{"formula": "tetragonal AgCuZnSiSe₄", "sg": "#82", "xc": "HSE03+SOC", "remark": "without LO-TO splitting", "maximum zone-center phonon frequency (no LO-TO splitting) [cm^-1]": 412}
{"formula": "Ir8CoRu", "sg": "P4/m", "xc": "GGA-PBEsol", "cell volume per atom [A^3/atom]": 14}
{"formula": "monoclinic ordered YAgSe₁.₅S₀.₅", "sg": "#8", "case": "at p = 2 GPa", "xc": "GGA-PBEsol", "ε(0)": 15}
{"formula": "trigonal ZrMo₂SiC₄", "sg": "#156", "xc": "LDA", "D(E) averaged from about 0.2 eV below to about 0.2 eV above EF [states/eV per atom]": 0.347}
{"formula": "rock-salt burnt lime", "sg": "#225", "case": "under biaxial strain of +0.8% in the (111) plane", "experiment": "unstrained CaO (Fm-3m): volume = 13.94 Å³/atom (298 K, diffraction)", "xc": "GGA-PBEsol", "cell volume per atom [A^3/atom]": 14}
{"formula": "tetragonal Ag₂Cu₃Zn", "sg": "#123", "xc": "optB88-vdW", "cell volume per atom [A^3/atom]": 15}
{"formula": "tetragonal BaLaCuO₄", "sg": "#107", "case": "under biaxial strain of +3% in the (001) plane, other dimensions fixed", "xc": "LAK", "D(E) averaged from about 0.2 eV below to about 0.2 eV above EF [states/eV per atom]": 0.257}
{"formula": "monoclinic ordered Ga₀.₂₅Al₀.₇₅As₀.₇₅Sb₀.₂₅", "sg": "#8", "xc": "GFN1-xTB (tight binding)", "lowest zone-center optical phonon frequency (negative if imaginary) [cm^-1]": 10.88}
{"formula": "hexagonal LaPdAl", "sg": "#187", "xc": "MACE-MPA-0 (machine-learned potential)", "bulk modulus [GPa]": 64}
{"formula": "tetragonal Y₂MoNbSi₂", "sg": "#115", "xc": "optB88-vdW", "calculated E_gap [eV]": 0.0}
{"formula": "tetragonal Cs₂PbF₂Cl₂", "sg": "#139", "xc": "r²SCAN", "remark": "without LO-TO splitting", "maximum zone-center phonon frequency (no LO-TO splitting) [cm^-1]": 186}
{"formula": "BiSBr", "sg": "P21/m", "case": "+1.6% biaxial strain in the (100) plane, other dimensions held", "experiment": "BiSBr (Pnma): smallest direct gap = 2.03 eV (film, photothermal deflection spectroscopy)", "xc": "DD-r2SCANH", "calculated minimum direct band gap [eV]": 3.016}
{"formula": "hexagonal Ta₂PtAl₃", "sg": "#194", "xc": "GGA-PBEsol", "lowest zone-center optical phonon frequency (negative if imaginary) [cm^-1]": 81.32, "phonon-limited in-plane resistivity ρab at room temperature [μΩ-cm]": 30.56, "phonon-limited resistivity along the c axis at room temperature [μΩ-cm]": 10.36, "dimensionless electron–phonon coupling λel-ph": 0.141, "electronic mean free path at room temperature [nm]": 14.17}
{"formula": "monoclinic TiTaIr₂", "sg": "#6", "xc": "GGA-PBEsol", "cell volume per atom [A^3/atom]": 15}
{"formula": "hexagonal ordered Hf₀.₅Zr₀.₅Ni₂Al", "sg": "#187", "xc": "r2SCAN+rVV10", "E_form [eV/atom]": -0.6}
{"formula": "rhombohedral TlInCl₃", "sg": "#146", "xc": "LDA", "effective mass of electrons [mₑ]": 0.47}
{"formula": "cubic Fr₂NaGaF₆", "sg": "#225", "case": "using the Fr₂NaInF₆ cell parameters", "xc": "LDA", "calculated E_gap [eV]": 5.1}
{"formula": "tetragonal YZnCuSi₂", "sg": "#119", "xc": "PET-OMAD-S (machine-learned potential)", "cell volume per atom [A^3/atom]": 16}
{"formula": "orthorhombic lutetium orthoniobate", "sg": "#36", "xc": "GGA-PBEsol", "bulk modulus [GPa]": 102}
{"formula": "Na2CaMgAs2", "sg": "P-4m2", "xc": "TPSSh", "calculated minimum direct band gap [eV]": 1.717}
{"formula": "rhombohedral Sr₂BN₂Cl", "sg": "#166", "xc": "revTPSS", "remark": "doubtful", "harmonic mean of the directional hole effective masses [mₑ]": 3.700}
{"formula": "C38-type manganese aluminum germanide", "case": "+2% [001] uniaxial strain", "experiment": "unstrained MnAlGe (P4/nmm): ordered moment = 1.4 μB (powder, for Mn, neutron diffraction)", "xc": "WC", "D(E) averaged from about 0.2 eV below to about 0.2 eV above EF [states/eV per atom]": 0.408, "near-EF spin polarization [%]": 8.42, "highest spin magnetic moment among all atomic sites [μB]": 2.151}
{"formula": "orthorhombic BaCu₄As₂", "sg": "#65", "xc": "GGA-PBEsol", "D(E) averaged from about 0.2 eV below to about 0.2 eV above EF [states/eV per atom]": 0.381}
{"formula": "triclinic ZnLuGaSe₂STe", "sg": "#1", "xc": "r²SCAN", "remark": "without LO-TO splitting", "maximum zone-center phonon frequency (no LO-TO splitting) [cm^-1]": 322}